Crystal	Space group	System	Theory	Remark	Highest optical phonon frequency at Γ [cm^-1]	experimental value
Al2O3 (aluminium oxide)	#160	biaxially strained by +1.5% in the (0001) plane	DFT-LDA	without LO-TO splitting	795	unstrained Al2O3 (corundum, R-3c): highest zone-centre phonon = 751 cm⁻¹ (ceramic, Raman backscattering)
O6STiY	#149	-	MACE-MPA-0 (machine-learned potential)	without LO-TO splitting	667	-
As2CCa2Sc2	#187	uniaxial strain ∥ [0001]: +1.2%	DFT (PBEsol)	without LO-TO splitting	398	-
half-Heusler PdSnZr	-	-	r2SCAN meta-GGA	without LO-TO splitting	196	-
In2SnTi12Tl	#187	-	DFT (PBEsol)	without LO-TO splitting	269	-
Mo2Se3Te	#156	biaxially strained by -0.75% in the (0001) plane	PBE+D3(BJ)	without LO-TO splitting	345	-
Hg2SSe	#156	-	DFT (PBE)	without LO-TO splitting	226	-
alpha-PdTi	-	uniaxial strain ∥ [010]: +1.5%	DFT (PBE)	without LO-TO splitting	229	-
AcCl3 (actinium trichloride)	#176	keeping the AcBr3 lattice	DFT (PBEsol)	without LO-TO splitting	212	-
YLuO3	P3m1	-	MACE-MPA-0 (machine-learned potential)	without LO-TO splitting	493	-
Mo3N6TaW2	#156	-	PET-OMAD-S (machine-learned potential)	without LO-TO splitting	725	-
TaS2 (tantalum(IV) sulfide)	-	nanosheet, biaxially strained in plane by +1%	DFT (PBE)	without LO-TO splitting	359	-